DFT results

We ran rev-vdW-DF2 on ReSSe (space group P6_3mc) (at 1 GPa) and found that its change in volume is -1.942 %.
We ran rev-vdW-DF2 on ordered CoS0.5Se0.5 (space group P4mm) and found that its volume is 16.4 Å³/atom.
We ran PBE on NaAgCl2 (space group P-3m1) and found that its energy relative to the P3m1 order is -1.569 meV/atom.
We ran PBE+D3(BJ) on Ti2P2As3I3 (space group Cm) (-1.5% uniaxial strain along [010]) and found that its volume is 24.2 Å³/atom.
When B4N3P (space group Cm) (-0.75% biaxial strain in the (001) plane) is calculated with r2SCAN, the volume is 7.3 Å³/atom.
We ran r2SCAN on ordered Sn1.5Si1.5N4 (space group C2) and found that its mean distance from the Sn site to its 4 nearest neighbours is 2.032 Å.
We ran PW91 on Ca6CP2Te (space group P4/mmm) and found that its calculated smallest direct gap is 0.191 eV.
When NaLiMn3O6 (space group C2) is calculated with PBEsol, the net moment is 0.45 μB/atom.
When LaAuCdCu (space group F-43m) (at 2 GPa) is calculated with PBEsol, the volume is 20.6 Å³/atom.
When CsCl-type RuGa is calculated with LDA, the elastic constant C44 is 127.5 GPa, the Poisson's ratio (Hill average) is 0.310, the longitudinal speed of sound in a polycrystal is 5.985 km/s, the transverse speed of sound in a polycrystal is 3.139 km/s and the elastic Debye temperature is 443.6 K.
When Ga3P2As (space group P3m1) (on the lattice of In3P2As) is calculated with PET-OMAD-S (machine-learned potential), the elastic constant C44 is 30.31 GPa, the Poisson's ratio (Hill average) is 0.019, the longitudinal speed of sound in a polycrystal is 4.240 km/s, the transverse speed of sound in a polycrystal is 2.969 km/s and the elastic Debye temperature is 322.6 K.
We ran PBEsol on ordered Mg0.25Hg0.5Zn0.25Te (space group Pmm2) and found that its energy of formation is -0.36 eV/atom.
We ran r2SCAN on MgScAgTl (space group F-43m) and found that its lowest optical phonon at the zone centre (negative if imaginary) is 78.47 cm⁻¹.
We ran PBE on LiScCu2O4 (space group P4/mmm) and found that its density is 4.789 g/cm³, its mean distance to the nearest neighbour is 2.027 Å, its lattice constant a is 3.770 Å, its lattice constant c is 5.926 Å and its mean distance from the Cu site to its 4 nearest neighbours is 1.903 Å.
When antifluorite Cu2Se (space group Fm-3m) is calculated with PBE, the bulk modulus is 82 GPa.
We ran SevenNet-l3i5 (machine-learned potential) on CdSn4S5 (space group I4/mmm) and found that its lowest optical phonon at the zone centre (negative if imaginary) is -95.24 cm⁻¹.
When In4NAs3 (space group Pmm2) is calculated with LDA, the calculated band gap is 0.00 eV.
We ran LDA on FeCoMnNi (space group Pmmm) and found that its net moment is 0.96 μB/atom. When FeCoMnNi (fcc, Fm-3m) is measured, the saturation moment per atom is 0.19 μB (as-cast, not at 0 K).
When YMnF6 (space group P4_2/mcm) is calculated with PBE+U, the lattice constant a is 4.996 Å and the lattice constant c is 7.965 Å.
When ScAlO3 (space group R3c) is calculated with PBEsol, the elastic Debye temperature is 779.7 K.
We ran PW91 on CeMg (space group Pm-3m) (+2.4% uniaxial strain along [001]) (remark: doubtful) and found that its density of states within about 0.2 eV of the Fermi level is 3.491 states/eV per atom.
When Pb2CGe (space group P3m1) is calculated with BLYP (remark: doubtful: it includes the strain energy of another functional's geometry), the energy of formation is 0.96 eV/atom.
When Ba3ZrTi2O9 (space group P4mm) (at 5 GPa) is calculated with PBE0, the calculated band gap is 4.01 eV.
When S (space group P3_121) is calculated with r2SCAN, the shear modulus (Hill average) is 6.65 GPa, the Young's modulus (Hill average) is 16.91 GPa, the elastic constant C11 is 8.61 GPa, the elastic constant C12 is 3.33 GPa and the elastic constant C13 is 6.25 GPa. Experiment gives S (Fddd) a Young's modulus of 19.5 GPa. Experiment gives S (amorphous, glassy) a shear modulus of 2.1 GPa (273 K).
When Pb2BiTaO6 (space group Amm2) (+1.12% shear strain between [001] and [100]) is calculated with SevenNet-0+D3(BJ) (machine-learned potential), the energy relative to the unstrained cell is 0.012 meV/atom and the shear stress is 0.023 GPa.
We ran PBE on LaLuAl2O6 (space group I-42m) (at 1.5 GPa) and found that its hole mass (harmonic mean over directions) is 1.096 m_e.
We ran PBEsol on VSn4S9Se (space group P3m1) and found that its calculated band gap is 0.00 eV.
We ran MEAM (force field) on PtCu3 (space group C2/m) (-2.25% biaxial strain in the (100) plane, other dimensions held) and found that its energy relative to the unstrained cell is 16.92 meV/atom and its mean in-plane stress, positive in tension is -10.11 GPa.
When Ba2HfReO6 (space group P4/mmm) (+3.38% shear strain between [110] and [001]) is calculated with PBEsol, the density of states within about 0.2 eV of the Fermi level is 0.264 states/eV per atom.
When CsAuTe (space group Pmma) (-3.6% biaxial strain in the (001) plane, other dimensions held) is calculated with PBEsol (remark: doubtful), the mean electronic relative permittivity is 8.103 and the long-wavelength refractive index (mean over directions) is 2.846.
We ran revPBE+D3 on wurtzite ZnTe (space group P63mc) and found that its volume is 28.1 Å³/atom. In experiments on it, the volume is 27.59 Å³/atom (diffraction).
We ran PET-OMAD-S (machine-learned potential) on ordered Ga0.8Al0.2As (space group R3m) (remark: without LO-TO splitting) and found that its top optical phonon is 361 cm-1.